PET-OMat-S (machine-learned potential) run on hexagonal diamond silicon [P6_3/mmc] finished: lowest optical phonon at the zone centre (negative if imaginary) = 119.4 cm⁻¹
MACE-MPA-0 (machine-learned potential) run on NiPt2CoSi4 [Pm] finished: lowest optical phonon at the zone centre (negative if imaginary) = 68.20 cm⁻¹
revPBE+D3(BJ) run on InAu [P4/mmm], +2% strain applied along the [001] axis finished: lowest optical phonon at the zone centre (negative if imaginary) = 73.94 cm⁻¹
PBEsol run on cubic tungsten trioxide, -1% strain applied along the [110] axis (remark: doubtful) finished: lowest optical phonon at the zone centre (negative if imaginary) = -299.2 cm⁻¹
SevenNet-l3i5 (machine-learned potential) run on TiSnPb2O6 [P4/mmm] finished: lowest optical phonon at the zone centre (negative if imaginary) = -230.7 cm⁻¹
LDA run on SrSe [Fm-3m], +1.2% shear strain between [001] and [110] finished: lowest optical phonon at the zone centre (negative if imaginary) = 143.0 cm⁻¹, mean electronic relative permittivity = 5.565, long-wavelength refractive index (mean over directions) = 2.359 [experimental value: unstrained SrSe (Fm-3m): refractive index 2.22 (at 589 nm); unstrained SrSe (rock-salt, Fm-3m): electronic permittivity 4.9]
PET-MAD-S 1.6 (machine-learned potential) run on HfVMoSi6 [P2] finished: lowest optical phonon at the zone centre (negative if imaginary) = 134.9 cm⁻¹
PBEsol run on CaMgTe2 [P3m1], +1.2% biaxial strain in the (0001) plane finished: lowest optical phonon at the zone centre (negative if imaginary) = 29.80 cm⁻¹, mean electronic relative permittivity = 5.006, long-wavelength refractive index (mean over directions) = 2.237, birefringence (extraordinary less ordinary index) = -0.002
SevenNet-0 (machine-learned potential) run on NbTiSr2O6 [P4/mmm] finished: lowest optical phonon at the zone centre (negative if imaginary) = 77.74 cm⁻¹
PET-MAD-S 1.6 (machine-learned potential) run on PbSi3C2Ge2 [Cmm2] finished: lowest optical phonon at the zone centre (negative if imaginary) = 60.82 cm⁻¹
PET-OMat-S (machine-learned potential) run on hcp aluminum, +1% (0001) biaxial strain, out-of-plane dimension fixed finished: lowest optical phonon at the zone centre (negative if imaginary) = 104.2 cm⁻¹
Stillinger-Weber (force field) run on ordered ZnS0.25Se0.75 [R3m] finished: lowest optical phonon at the zone centre (negative if imaginary) = 57.14 cm⁻¹
rigid-ion Morse (force field) run on TiZr2SiO8 [Cmm2] finished: lowest optical phonon at the zone centre (negative if imaginary) = 179.8 cm⁻¹
PBEsol run on cubic perovskite yttrium orthoaluminate [Pm-3m] finished: lowest optical phonon at the zone centre (negative if imaginary) = -80.08 cm⁻¹, mean electronic relative permittivity = 4.682, long-wavelength refractive index (mean over directions) = 2.164, birefringence (extraordinary less ordinary index) = 0.000 [experimental value: YAlO3 (Pnma): refractive index 1.95 (single crystal, at 370 nm, Ce-activated), size of the birefringence 0.017 (single crystal, at 589 nm); YAlO3 (orthorhombic distorted perovskite (Pbnm), Pnma): electronic permittivity 3.625 (single crystal, along b, 300 K, spectroscopic ellipsometry)]
SevenNet-l3i5+D3(BJ) (machine-learned potential) run on indium nitride (InN), ε_biax = +1% in the (10-10) plane finished: lowest optical phonon at the zone centre (negative if imaginary) = 83.81 cm⁻¹
PBEsol run on TiGeO4 [Cmmm], +1% biaxial strain in the (010) plane finished: lowest optical phonon at the zone centre (negative if imaginary) = 22.57 cm⁻¹
PBEsol run on InScN2 [P3m1] finished: lowest optical phonon at the zone centre (negative if imaginary) = 121.5 cm⁻¹, mean electronic relative permittivity = 6.944
BLYP run on InCuNF [P3m1] finished: lowest optical phonon at the zone centre (negative if imaginary) = -104.9 cm⁻¹
PBE+D3(BJ) run on SnTiS4 [P-3m1], +2.4% (0001) biaxial strain, out-of-plane dimension fixed finished: lowest optical phonon at the zone centre (negative if imaginary) = 26.17 cm⁻¹
PET-OMat-S (machine-learned potential) run on MoTiN2 [P6_3/mmc] finished: lowest optical phonon at the zone centre (negative if imaginary) = 121.1 cm⁻¹
PET-OMat-S (machine-learned potential) run on AlSc5N6 [P31m] finished: lowest optical phonon at the zone centre (negative if imaginary) = 208.4 cm⁻¹
PET-OMAD-S (machine-learned potential) run on LiPd2Zn [Fm-3m] finished: lowest optical phonon at the zone centre (negative if imaginary) = 151.1 cm⁻¹
revPBE run on cubic barium fluoride finished: lowest optical phonon at the zone centre (negative if imaginary) = 150.6 cm⁻¹
PBEsol run on GeSi2 [P-3m1], +3.6% (0001) biaxial strain, out-of-plane dimension fixed finished: lowest optical phonon at the zone centre (negative if imaginary) = 72.32 cm⁻¹